DFT results

When TlBiO<sub>2</sub> (space group Pm, #6) is calculated with DFT-HSE06, the theoretical minimum direct band gap is 2.96 eV, the density ρ is 8.33 g/cm^3 and the energy above the lowest-energy combination of other phases is 34 meV/atom. Measurements on NaCuZrS3 (Cmcm) find a band gap of 1.4 eV (powder, diffuse reflectance). We ran DFT-HSE06 on NaCuZrS<sub>3</sub> (space group Cmcm, #63) and found that its theoretical minimum direct band gap is 1.42 eV. We ran DFT-HSE06 on Cs2CdH4 (space group I4/mmm) and found that its theoretical minimum direct band gap is 3.04 eV. We ran DFT-HSE06 on HgPd<sub>2</sub>Se<sub>3</sub> (space group R-3m, #166) and found that its theoretical minimum direct band gap is 0.72 eV. We ran DFT-HSE06 on LiAlGeSe<sub>4</sub> (space group I-4, #82) and found that its theoretical minimum direct band gap is 2.01 eV. We ran r²SCAN+rVV10 on Sr<sub>2</sub>HgO<sub>2</sub>I<sub>2</sub> (space group C2/m, #12) and found that its theoretical minimum direct band gap is 3.65 eV. We ran DFT-HSE06 on Sr<sub>2</sub>CoH<sub>6</sub>I (space group R-3m, #166) and found that its theoretical minimum direct band gap is 4.57 eV. When TlBa<sub>2</sub>TaO<sub>6</sub> (space group Fm-3m, #225) is calculated with DFT-HSE06, the theoretical minimum direct band gap is 4.31 eV, the density ρ is 8.45 g/cm^3 and the energy above the lowest-energy combination of other phases is -34 meV/atom. We ran DFT-HSE06 on YScCl<sub>3</sub> (space group C2/m, #12) and found that its theoretical minimum direct band gap is 1.26 eV. We ran DFT-HSE06 on Ca4GeSeS4 (space group I4) and found that its theoretical minimum direct band gap is 2.80 eV and its density ρ is 3.13 g/cm^3. We ran DFT-HSE06 on KNO (space group P2<sub>1</sub>/c, #14) and found that its theoretical minimum direct band gap is 4.03 eV. When TlOBr (space group C2/m, #12) is calculated with DFT-HSE06, the theoretical minimum direct band gap is 1.36 eV. We ran DFT-HSE06 on Tl<sub>2</sub>CaO<sub>2</sub> (space group R-3m, #166) and found that its theoretical minimum direct band gap is 2.48 eV, its density ρ is 7.96 g/cm^3 and its energy above the lowest-energy combination of other phases is -14 meV/atom. When NaSbSe2 (Fm-3m) is measured, the band gap is 1.3 eV (298 K, approximate). When NaSbSe2 (β, NaCl type, high-temperature modification, Fm-3m) is measured, the density is 4.68 g/cm³ (directly measured, not X-ray density). When NaSbSe2 (space group Fdd2) is calculated with DFT-HSE06, the theoretical minimum direct band gap is 1.57 eV, the density ρ is 4.68 g/cm^3 and the energy above the lowest-energy combination of other phases is 14 meV/atom. When ZrTi<sub>2</sub>O<sub>6</sub> (space group P-31m, #162) is calculated with DFT-HSE06, the theoretical minimum direct band gap is 4.51 eV. When NaHgPO<sub>4</sub> (space group Cmcm, #63) is calculated with DFT-HSE06, the theoretical minimum direct band gap is 3.51 eV. As measured, MgGeO3 (Pbca) has an optical gap of 5.68 eV (polycrystal, 295 K, diffuse reflectance). When MgGeO3 (space group Pbca) is calculated with DFT-HSE06, the theoretical minimum direct band gap is 4.99 eV. We ran DFT-HSE06 on La<sub>4</sub>O<sub>5</sub>Te (space group P-3m1, #164) and found that its theoretical minimum direct band gap is 1.99 eV, its density ρ is 6.61 g/cm^3 and its energy above the lowest-energy combination of other phases is 80 meV/atom. In experiments on InS (β, orthorhombic), the smallest direct gap is 2.58 eV. We ran r²SCAN+rVV10 on InS (space group C2/m) and found that its theoretical minimum direct band gap is 1.91 eV. We ran DFT-HSE06 on KP<sub>8</sub> (space group P-1, #2) and found that its theoretical minimum direct band gap is 2.66 eV. When marcasite-type RuTe<sub>2</sub> (space group Pnnm, #58) is calculated with DFT-HSE06, the theoretical minimum direct band gap is 1.72 eV. When BaHfS3 (space group I4/mcm) is calculated with DFT-HSE06, the theoretical minimum direct band gap is 2.08 eV. When PbBiO2Br (alloy, I4/mmm) is measured, the band gap is 2.47 eV (optical absorption edge). We ran DFT-HSE06 on PbBiO<sub>2</sub>Br (space group Cmcm, #63) and found that its theoretical minimum direct band gap is 3.22 eV, its density ρ is 8.35 g/cm^3 and its energy above the lowest-energy combination of other phases is -55 meV/atom. We ran DFT-HSE06 on Th<sub>2</sub>COF<sub>2</sub> (space group R3m, #160) and found that its theoretical minimum direct band gap is 3.26 eV, its density ρ is 9.16 g/cm^3 and its energy above the lowest-energy combination of other phases is -20 meV/atom.